Calculated properties

Li2PtC2 [P-3m1], +0.5% uniaxial strain along [11-20] / DFT-r2SCAN / c-axis lattice parameter: 5.187 angstrom / density: 5.839 g cm⁻³ / average nearest-neighbor distance: 1.803 angstrom / shortest bond length from C to its first coordination sphere: 1.261 angstrom / longest C–neighbour distance in the first coordination sphere: 1.261 angstrom / average transverse strain: -0.321 %
Ba2YNbO6 [Fm-3m], -0.75% biaxial strain in the (001) plane / DFT-r2SCAN / density: 6.131 g cm⁻³ / average nearest-neighbor distance: 2.208 angstrom / shortest bond length from Ba to its first coordination sphere: 2.971 angstrom / longest Ba–neighbour distance in the first coordination sphere: 2.988 angstrom / (001) out-of-plane strain: 0.394 % [observed: unstrained Ba2YNbO6 (Fm-3m): density 6.11 g/cm³]
Ba3Au2 [R-3, no. 148], at 2 GPa / DFT-r2SCAN / N(E) within ~0.4 eV of E_F: 0.831 states/eV per atom
YVO4 [Cmmm, no. 65], at 7.5 GPa / DFT (LDA) / atomic volume: 11 A^3/atom [observed: YVO4 (I41/amd) at ambient pressure: volume 13.28 Å³/atom (diffraction)]
ordered W0.8Mo0.2N [P-6m2, no. 187], +3% uniaxial strain along [0001] / PET-OMAD-S (machine-learned potential) / atomic volume: 10 A^3/atom
Li3AsO4 [Pmn2_1, no. 31] / HSEsol / calculated smallest valence-to-conduction band gap at the same k-point: 6.446 eV
Re2MoO9 [P4/mmm] / DFT-PBE / atomic volume: 14 A^3/atom
ZrTiSi4 [F222], +1.6% biaxial strain in the (010) plane / DFT-r2SCAN / longest Si–neighbour distance in the first coordination sphere: 3.333 angstrom / (010) out-of-plane strain: -0.346 %
CuSnO2 [P4mm] / rev-vdW-DF2 / atomic volume: 16 A^3/atom
HfMoSe5 [I4mm, no. 107] / DFT-PBEsol / calculated electronic band gap: 0.0 eV
LaNi2Ge2 [I4/mmm, no. 139], -0.5% uniaxial strain along [001] / PET-OMat-S (machine-learned potential) / wavenumber of the lowest-lying optical phonon at the Brillouin zone centre (negative if imaginary): 50.70 cm^-1
ordered NaTa0.5Nb0.5O3 [R3, no. 146] / DFT-PBE / formation energy from the elements: -2.6 eV atom⁻¹
SiGe5P8 [Pm] / DFT-PBE / formation energy from the elements: 0.2 eV atom⁻¹
ordered PbS0.25Se0.375Te0.375 [Pmm2, no. 25] / GFN1-xTB (tight binding) (remark: without LO-TO splitting) / top zone-centre optical mode: 260 cm^-1
anti-K2NiF4-type Ca4Bi2O, +1.5% uniaxial strain along [001] / PBE0@PBE / calculated smallest valence-to-conduction band gap at the same k-point: 2.599 eV
Ga3SbSeTe5 [Cm, no. 8] / DFT-PBE / atomic volume: 31 A^3/atom
Si2CN4 [Aea2, no. 41], -2% biaxial strain in the (001) plane / DFT-PBE / E(ε) − E(0): 13.06 meV per atom / half-trace of the in-plane stress tensor (compression negative): -6.784 GPa
ZnGe2O5 [P-1, no. 2] / SevenNet-0 (machine-learned potential) / modulus of rigidity (Hill average): 50.08 GPa / modulus of elasticity (Hill average): 128.0 GPa / VRH Poisson's ratio: 0.278 / v_L (polycrystal): 5.471 km s⁻¹ / isotropic aggregate V_S: 3.034 km s⁻¹ / Debye temperature Θ_D from the average sound velocity: 451.2 K
MgHfO3 [Cmce, no. 64] / DFT (LDA) / hole effective mass m_h* harmonically averaged over directions: 1.436 m_e
ordered Hf0.5Zr1.5Cu [P2/m, no. 10] / DFT-PBEsol (remark: doubtful: it includes the strain energy of another functional's geometry) / formation energy from the elements: -0.1 eV atom⁻¹
PtNi5 [Cmmm, no. 65], +2% uniaxial strain along [001] / DFT-PBE / longest Ni–neighbour distance in the first coordination sphere: 2.602 angstrom / average transverse strain: -0.693 %
RbTl2Bi [Fm-3m, no. 225], +0.8% biaxial strain in the (001) plane / DFT (LDA) / atomic volume: 32 A^3/atom
Mn2Ir4HgGe [R-3m, no. 166], -1.5% biaxial strain in the (0001) plane / PET-OMat-S (machine-learned potential) / atomic volume: 15 A^3/atom
Mo4S5Se3 [P3m1] / DFT (LDA) / hole effective mass m_h* harmonically averaged over directions: 0.956 m_e
ordered Zr0.25Ti0.75Si0.75Ge0.25 [Pm, no. 6], +0.8% biaxial strain in the (001) plane / PET-OMat-S (machine-learned potential) / atomic volume: 16 A^3/atom
As [P4/mmm, no. 123] / PBE+D3(BJ) / atomic volume: 20 A^3/atom [observed: As (R-3m): volume 21.53 Å³/atom (diffraction)]
NaMgSb [P4/nmm, no. 129], on the lattice of NaMgBi / PET-MAD-S 1.6 (machine-learned potential) / modulus of rigidity (Hill average): 14.81 GPa / modulus of elasticity (Hill average): 36.65 GPa / C11: 58.51 GPa / C12: 1.44 GPa / C13: 11.98 GPa / C33: 42.25 GPa
B1 InN / revTPSS / atomic volume: 13 A^3/atom [observed: InN (P63mc): volume 15.39 Å³/atom (diffraction)]
Sn6C5Ge [P3m1, no. 156] / rev-vdW-DF2 (remark: doubtful) / N(E) within ~0.4 eV of E_F: 0.196 states/eV per atom
ordered GaP0.875As0.125 [Cm, no. 8], on the lattice of In8P7As / DFT-HSE06 / calculated electronic band gap: 0.6 eV
LaYO3 [P3m1] / PW91 (remark: doubtful) / hole effective mass m_h* harmonically averaged over directions: 1.164 m_e
SnPb [Fm-3m, no. 225] / r2SCAN+rVV10 / atomic volume: 30 A^3/atom